First-principles data

Experiment gives Sr2CeIrO6 (P21/c) an ordered moment of 0.5 μB (for Ir, 4 K, neutron powder diffraction). We ran HSE06 on Sr2CeIrO6 (P21/c) and found that its size of the largest magnetic moment inside any iridium atomic sphere is 0.52 μ_B.
When PbFeCr2F8 (P-1) is calculated with HSE06, the size of the largest magnetic moment inside any iron atomic sphere is 3.48 μ_B and the size of the largest magnetic moment inside any chromium atomic sphere is 3.07 μ_B.
When tetragonal Mg30ZnCrO32 (P4/mmm, #123) is calculated with HSE06, the size of the largest magnetic moment inside any chromium atomic sphere is 3.17 μ_B.
We ran HSE06 on monoclinic Na3Mn2PuO6 (C2/m, #12) and found that its size of the largest magnetic moment inside any manganese atomic sphere is 4.25 μ_B, its size of the largest magnetic moment inside any plutonium atomic sphere is 2.90 μ_B and its size of the largest magnetic moment inside any oxygen atomic sphere is 0.12 μ_B.
We ran HSE06 on rhombohedral K6PdF12 (R-3, #148) and found that its size of the largest magnetic moment inside any fluorine atomic sphere is 0.34 μ_B.
When BaV(PO4)2 (C2/m) is calculated with HSE06, the size of the largest magnetic moment inside any vanadium atomic sphere is 0.79 μ_B.
We ran HSE06 on monoclinic manganese dihydrogen pyrophosphate (C2/c, #15) and found that its size of the largest magnetic moment inside any manganese atomic sphere is 4.22 μ_B.
When orthorhombic MnCr2TaO8 (Cmmm, #65) is calculated with HSE06, the size of the largest magnetic moment inside any manganese atomic sphere is 2.57 μ_B, the size of the largest magnetic moment inside any chromium atomic sphere is 2.16 μ_B and the size of the largest magnetic moment inside any oxygen atomic sphere is 0.37 μ_B.
We ran HSE06 on monoclinic In2Rh3O8 (C2/m, #12) and found that its size of the largest magnetic moment inside any rhodium atomic sphere is 0.27 μ_B and its size of the largest magnetic moment inside any oxygen atomic sphere is 0.13 μ_B.
We ran HSE06 on orthorhombic Sr4MnTaO8 (Cmmm, #65) and found that its size of the largest magnetic moment inside any manganese atomic sphere is 3.36 μ_B.
When SrCuZn2F8 (Cmmm) is calculated with HSE06, the size of the largest magnetic moment inside any copper atomic sphere is 0.84 μ_B.
We ran HSE06 on trigonal Tl3Cd2MnCl9 (P-3m1, #164) and found that its size of the largest magnetic moment inside any manganese atomic sphere is 4.45 μ_B.
When MnIn2Cl2F2 (C2/m) is calculated with HSE06, the size of the largest magnetic moment inside any manganese atomic sphere is 4.20 μ_B.
We ran HSE06 on monoclinic Na3Tl3CrBr8 (C2/m, #12) and found that its size of the largest magnetic moment inside any chromium atomic sphere is 3.61 μ_B.
We ran HSE06 on Bi2RuO6 (C2/m) and found that its size of the largest magnetic moment inside any ruthenium atomic sphere is 0.82 μ_B.
When monoclinic Li2FeP2O7 (P21, #4) is calculated with HSE06, the size of the largest magnetic moment inside any iron atomic sphere is 3.46 μ_B.